Band gap: calculated and measured

alpha-OsP4: calculated: HISS 1.63 eV; PBEsol 0.53 eV; LDA 0.50 eV; r2SCAN 0.83 eV; HSE06 1.27 eV; r2SCAN+rVV10 0.81 eV; r2SCAN+SOC 0.86 eV; GLLB-SC 1.20 eV | experiment: 0.4 eV (r, CdP4 type, powder, 300 to 500 K, thermal gap, twice the resistivity activation energy, resistivity vs temperature)
Sr2MnGe2O7 (P-421m): calculated: HSE06 3.45 eV; r2SCAN+U 2.49 eV; r2SCAN 1.82 eV | experiment: 3.5 eV (powder, diffuse reflectance)
UPb3 (Pm-3m): calculated: r2SCAN 0.00 eV | experiment: 0 eV (a metal, no gap)
KCu4Se3 (P4/mmm): calculated: PW91 0.00 eV; revPBE 0.00 eV; r2SCAN+D3(BJ) 0.00 eV; optB86b-vdW 0.00 eV; r2SCAN 0.00 eV; PBE 0.00 eV; PBEsol 0.00 eV; r2SCAN+rVV10 0.00 eV | experiment: 0 eV (metallic, no gap)
Au2Pb (Pbcn): calculated: r2SCAN 0.00 eV | experiment: 0 eV (a metal, no gap)
cubic Laves phase PuAl2: calculated: r2SCAN 0.00 eV | experiment: 0 eV (MgCu2 type, metallic, no gap)
α-V2O5 (Pmmn): calculated: r2SCAN 2.20 eV; PBEsol 1.77 eV; GW (G0W0@r2SCAN) 3.38 eV; DSH 4.82 eV; PW91 1.77 eV; PBE 1.80 eV; LDA 1.73 eV; PBE0 4.11 eV | experiment: 2.2 eV; 2.06 eV (powder, diffuse reflectance); 2.23 eV; 2.1 eV
Rb7NbAs4 (Pmn21): calculated: r2SCAN+rVV10 1.32 eV; HSE06 1.59 eV | experiment: 1.8 eV
KCeSe4 (P4/nbm): calculated: r2SCAN 0.21 eV; HSE06 1.56 eV; EV93 0.00 eV; r2SCAN+rVV10 0.69 eV; PBEsol+SOC 0.00 eV; PBEsol 0.00 eV | experiment: 1.54 eV (UV-vis reflectance)
stangersite (SnGeS3): calculated: PBE 1.62 eV | experiment: 2.23 eV
CrSb2 (Pnnm): calculated: r2SCAN 0.00 eV; AM05 0.00 eV; PBE 0.00 eV; PBE0 0.00 eV; LAK, on the r2SCAN structure 0.00 eV; LDA 0.00 eV; revPBE 0.00 eV; PBEsol+DMFT at 600 K with a fixed double counting, paramagnetic, on the r2SCAN structure 0.00 eV | experiment: 0.1 eV (single crystal, activated resistivity)
CeCd3P3 (P63/mmc): calculated: HSE06 1.15 eV; r2SCAN 0.83 eV | experiment: 0.75 eV (hexagonal ScAl3C3-type, powder, diffuse reflectance)
Na2Ga2GeS6 (Fdd2): calculated: LDA 2.62 eV; PBE 2.57 eV; r2SCAN 3.23 eV; r2SCAN+rVV10 3.24 eV; HSE06 3.86 eV; DD-r2SCANH with spin-orbit coupling, on the r2SCAN structure 4.75 eV; r2SCAN with spin-orbit coupling, on the r2SCAN structure 3.25 eV; PBEsol 2.66 eV | experiment: 3.29 eV (orthorhombic); 3.1 eV
Mn5SiB2 (I4/mcm): calculated: PBE 0.00 eV; PBEsol+DMFT 0.00 eV; r2SCAN 0.00 eV; vdW-DF 0.00 eV; PBEsol 0.00 eV; SCAN+rVV10 0.00 eV; WC 0.00 eV; LAK 0.00 eV | experiment: 0 eV (metallic, no gap)
cubic Laves phase SrRh2: calculated: HSE06 0.00 eV; PBE 0.00 eV; r2SCAN+rVV10 0.00 eV; PBEsol 0.00 eV; r2SCAN 0.00 eV; PW91+SOC 0.00 eV; LDA 0.00 eV; r2SCAN+SOC 0.00 eV | experiment: 0 eV (C15, a metal, no gap)
Magnéli phase V5O9: calculated: HSE06 0.84 eV; PBE+U 0.56 eV; r2SCAN0 2.63 eV; LDA 0.00 eV; PBEsol 0.00 eV; optB86b-vdW 0.00 eV; r2SCAN+rVV10 0.00 eV; AM05 0.00 eV | experiment: 0.2 eV